First-principles data

ScNiAl2 in Cmcm by DFT (PBE) => E_f -0.66 eV/atom
SnSe in P63mc by rev-vdW-DF2 => E_f -0.40 eV/atom; vs measured: SnSe (Pnma): formation enthalpy = -86.4 kJ/mol, or -0.448 eV/atom
P2Se3 in C2 by optB86b-vdW => total magnetic moment per atom 0.00 μB/atom
ThOS in P4/nmm by DD-RSH-CAM with spin-orbit coupling => calculated VBM–CBM gap 2.14 eV; vs measured: optical gap = 2.22 eV (at an unstated temperature, by optical absorption, on a single crystal)